{"formula": "rhombohedral Al₁₂NiCu", "sg": "R-3, rhombohedral", "xc": "MACE-MPA-0 (machine-learned potential)", "formation enthalpy [eV/atom]": -0.1}
{"formula": "tetragonal Ru₂MoAl₃", "sg": "P4/mmm, tetragonal", "xc": "RPA@r²SCAN", "formation enthalpy [eV/atom]": -0.5}
{"formula": "trigonal InB₇P₆As₂", "sg": "P3m1, trigonal", "xc": "SCAN", "density of states N(E) averaged over approximately EF ± 0.4 eV [states/eV per atom]": 0.104}
{"formula": "tetragonal SrPO₃", "sg": "I4/mmm, tetragonal", "xc": "r2SCAN meta-GGA", "remark": "doubtful", "mh* (harmonic average over directions) [mₑ]": 0.794}
{"formula": "monoclinic C₈H₈BrNO₂", "sg": "P2₁, monoclinic", "case": "at a pressure of 1 GPa", "xc": "rVV10", "volume [Å3/atom]": 10, "observed": "C8H8BrNO2 (P21) at ambient pressure: volume 10.97 Å³/atom (296 K, diffraction)"}
{"formula": "tetragonal ordered Mg₀.₂₅Cd₀.₅Zn₀.₂₅S", "sg": "P-42m, tetragonal", "xc": "HSEsol", "me* [mₑ]": 0.20}
{"formula": "FePt4PdP", "sg": "P4/mmm", "xc": "SevenNet-0 (machine-learned potential)", "K0 [GPa]": 201}
{"formula": "trigonal NiAuAgSb", "sg": "P3m1, trigonal", "xc": "r2SCAN meta-GGA", "density of states N(E) averaged over approximately EF ± 0.2 eV [states/eV per atom]": 0.428, "Fermi velocity averaged over the Fermi surface [10⁵ m/s]": 6.128}
{"formula": "tetragonal PbZn₄Au₅", "sg": "P4/mmm, tetragonal", "case": "lattice fixed to that of Au₅Zn₄Ge", "xc": "r2SCAN meta-GGA", "calculated band gap Eg [eV]": 0.0}
{"formula": "hexagonal WMnC₂", "sg": "P6₃/mmc, hexagonal", "xc": "DFT-LDA", "elastic tensor component C33 [GPa]": 905.1, "elastic tensor component C44 [GPa]": 311.8, "polycrystalline Poisson's ratio ν (Hill average)": 0.208, "isotropic aggregate VP [km s⁻¹]": 8.037, "polycrystalline transverse sound velocity [km s⁻¹]": 4.881, "elastic Debye temperature θD [K]": 772.4}
{"formula": "orthorhombic ordered In₀.₅Al₀.₅Bi", "sg": "Amm2, orthorhombic", "xc": "N12", "calculated band gap Eg [eV]": 0.0}
{"formula": "rhombohedral GaMn₃Hf₂", "sg": "R-3m, rhombohedral", "case": "at a pressure of 5 GPa", "xc": "PBEsol+DMFT", "calculated band gap Eg [eV]": 0.0}
{"formula": "hexagonal NaKRbSb", "sg": "P6₃mc, hexagonal", "xc": "SevenNet-l3i5 (machine-learned potential)", "minimum optical phonon frequency ω_min at the Γ point (imaginary modes negative) [1/cm]": 34.16}
{"formula": "cubic InPtMnTi", "sg": "F-43m, cubic", "case": "lattice fixed to that of TiMnPtAl", "xc": "PBEsol+DMFT", "largest long-lived d-shell local moment in the paramagnetic state [μB]": 0.369, "largest instantaneous d-shell magnetic moment [μB]": 1.865, "mass enhancement factor": 1.501}
{"formula": "Mn2Zr2CSn2", "sg": "I4/mmm", "xc": "DFT (PBEsol)", "minimum optical phonon frequency ω_min at the Γ point (imaginary modes negative) [1/cm]": 86.75}
{"formula": "monoclinic Ni₂Pt₂Co₃Fe₃", "sg": "Pm, monoclinic", "xc": "DFT (PBEsol)", "density of states N(E) averaged over approximately EF ± 0.2 eV [states/eV per atom]": 0.878, "spin polarization near the Fermi level [%]": -56.76, "highest spin magnetic moment among all atomic sites [μB]": 2.781}
{"formula": "tetragonal CoRh₈", "sg": "I4/mmm, tetragonal", "case": "at a pressure of 4 GPa", "xc": "r2SCAN meta-GGA", "a-axis lattice constant [Å]": 7.985, "cell parameter along the c axis [Å]": 3.766, "ρ_calc [g cm⁻³]": 12.20, "average nearest-neighbour interatomic distance [Å]": 2.636}
{"formula": "monoclinic ordered In₀.₆Al₀.₄P₀.₂Sb₀.₈", "sg": "Cm, monoclinic", "xc": "HSE06 hybrid DFT", "volume [Å3/atom]": 30}
{"formula": "tetragonal Ni₃CoRu₆", "sg": "P4mm, tetragonal", "case": "-3.6% (001) biaxial strain, out-of-plane dimension fixed", "xc": "SOGGA", "remark": "doubtful", "net spin moment [Bohr magnetons per atom]": 0.1}
{"formula": "CsNa2Bi", "sg": "Fm-3m", "xc": "HSE06 hybrid DFT", "calculated direct gap Eg,dir [eV]": 0.554}
{"formula": "triclinic PbHf₂In₄O₁₂", "sg": "P1, triclinic", "xc": "PET-MAD-S 1.6 (machine-learned potential)", "G_VRH [GPa]": 67.36, "Young's modulus E in the Hill approximation [GPa]": 179.6, "polycrystalline Poisson's ratio ν (Hill average)": 0.333, "isotropic aggregate VP [km s⁻¹]": 5.625, "polycrystalline transverse sound velocity [km s⁻¹]": 2.815, "elastic Debye temperature θD [K]": 405.1}
{"formula": "YbTaO4", "sg": "I41/amd", "xc": "r2SCAN meta-GGA", "elastic tensor component C13 [GPa]": 93.74, "elastic tensor component C33 [GPa]": 274.4, "elastic tensor component C44 [GPa]": 12.83, "polycrystalline Poisson's ratio ν (Hill average)": 0.395}
{"formula": "orthorhombic Bi₂In₆Ti₁₅As", "sg": "Fmmm, orthorhombic", "xc": "HSE06 hybrid DFT", "calculated band gap Eg [eV]": 0.0}
{"formula": "CsCl-type CsBr", "sg": "Pm-3m", "case": "-1.6% biaxial strain in the (110) plane", "xc": "EV93", "remark": "doubtful", "mh* (harmonic average over directions) [mₑ]": 1.505}